Simulation summary

| Compound | Symmetry | System | Method | Remark | Cell volume per atom [Å3/atom] | experimental value |
|---|---|---|---|---|---|---|
| tetragonal RhMnCaP2 | I-4m2, No. 119 | uniaxially strained by +1% along [100] | LDA | - | 14.7 | - |
| trigonal Mo2TiSi2C5 | P3m1, No. 156 | - | HSE | - | 11.7 | - |
| orthorhombic InB3P2Sb2 | Cmm2, No. 35 | - | r²SCAN | - | 19.0 | - |
| trigonal Zn3HgBe2O6 | P3m1, No. 156 | - | MACE-MPA-0 (machine-learned potential) | - | 11.3 | - |
| tetragonal AlCaLa2 | P4/mmm, No. 123 | - | MACE-MPA-0 (machine-learned potential) | - | 34.3 | - |
| hexagonal AgCaSb | P63mc, No. 186 | - | r²SCAN | - | 25.1 | AgCaSb (Pnma): volume = 24.75 Å³/atom (diffraction) |
| cubic GaSc3O | Pm-3m, No. 221 | - | GGA-PBEsol | - | 16.0 | - |
| trigonal B3P2N | P3m1, No. 156 | - | GGA-PBEsol | - | 9.7 | - |
| tetragonal Zn4Pt6MoNb | I4/mmm, No. 139 | - | GGA-PBEsol | - | 14.5 | - |
| tetragonal VCu2S4 | P-42m, No. 111 | (001)-plane biaxial strain: +2.4% | HSE06+D3(BJ) | - | 19.9 | - |
| monoclinic CuYSe2 | P2/m, No. 10 | - | r²SCAN+D3(BJ) | - | 22.6 | - |
| orthorhombic GaIn4Sb5 | Imm2, No. 44 | - | SOGGA11 | - | 34.4 | - |
| rhombohedral ZrHf2CN | R3m, No. 160 | - | r²SCAN | - | 14.6 | - |
| cubic InScYMg | F-43m, No. 216 | - | r²SCAN+rVV10 | - | 24.2 | - |
| hexagonal AlTaIn2B8 | P6/mmm, No. 191 | - | SevenNet-l3i5 (machine-learned potential) | - | 12.0 | - |
| tetragonal Tl2Ba3O5Se | P4/mmm, No. 123 | - | GGA-PBEsol | - | 19.7 | - |
| rhombohedral BiTlS2 | R-3m, No. 166 | at p = 1 GPa | SCAN | - | 26.4 | BiTlS2 (R-3m) at ambient pressure: volume = 26.59 Å³/atom (295 K, diffraction) |
| rhombohedral Sn2Pb3S2Se3 | R3m, No. 160 | - | HISS+SOC | doubtful: the cells may differ in a second way, such as a distortion that only some of them made, so their differences needn't come from the stated change | 27.6 | - |
| rhombohedral InScN2 | R-3m, No. 166 | (0001)-plane biaxial strain: +1.6% | GGA-PBEsol | - | 12.1 | - |
| La2CoSn | R3m | +1.6% biaxial strain in the (11-20) plane | optB88-vdW | - | 25.9 | - |
| BaZrAs2 | P63/mmc | - | PET-OMat-S (machine-learned potential) | - | 27.2 | - |
| orthorhombic YBa | Pmmn, No. 59 | - | PET-OMAD-S (machine-learned potential) | - | 39.1 | - |
| hexagonal AgLaO2 | P63/mmc, No. 194 | - | r²SCAN+D3(BJ)-ATM | - | 19.3 | - |
| tetragonal Rb2SeCl4IBr | I4mm, No. 107 | - | SCAN+rVV10 | - | 30.4 | - |